First-principles data

Q: What does DFT-PBEsol give for zincblende germanium carbide [F-43m] (biaxial ε∥ = -2%, (001) plane) (remark: without LO-TO splitting)?
A: The maximum zone-center phonon frequency (no LO-TO splitting) is 682 cm-1.

Task: estimate the DFT-PBE result for zincblende boron phosphide (+1.5% [111] uniaxial strain) (remark: without LO-TO splitting).
Answer: maximum zone-center phonon frequency (no LO-TO splitting) 796 cm-1
In experiments on unstrained BP (zinc blende, F-43m), the highest zone-centre phonon is 794 cm⁻¹ (300 K, Raman scattering).

Q: What does DFT (LDA) give for galena (lead sulphide) (+1% (001) biaxial strain, out-of-plane dimension fixed) (remark: without LO-TO splitting)?
A: The maximum zone-center phonon frequency (no LO-TO splitting) is 54 cm-1.
In the lab, unstrained PbS (Fm-3m) shows a highest zone-centre phonon of 65.04 cm⁻¹ (300 K, zone-centre TO phonon).

Q: What does DFT-PBEsol give for Al2CS [R3m] (-0.5% uniaxial strain along [1-100]) (remark: without LO-TO splitting)?
A: The maximum zone-center phonon frequency (no LO-TO splitting) is 731 cm-1.

Q: What does DFT-PBE give for ZnTe (zinc telluride) [P6422] (remark: without LO-TO splitting)?
A: The maximum zone-center phonon frequency (no LO-TO splitting) is 185 cm-1.
As measured, ZnTe (F-43m) has a highest zone-centre phonon of 176.8 cm⁻¹ (inelastic neutron scattering at room temperature).

Task: estimate the PET-OMat-S (machine-learned potential) result for K3NaCuCl6 [R-3m] (remark: without LO-TO splitting).
Answer: maximum zone-center phonon frequency (no LO-TO splitting) 204 cm-1

Q: What does DFT-PBEsol give for Zn3SSeTe [P3m1] (remark: without LO-TO splitting)?
A: The maximum zone-center phonon frequency (no LO-TO splitting) is 322 cm-1.

Task: estimate the DFT-PBEsol result for CuBiSeO [P4/nmm] (-3% (110) biaxial strain, out-of-plane dimension fixed) (remark: without LO-TO splitting).
Answer: maximum zone-center phonon frequency (no LO-TO splitting) 466 cm-1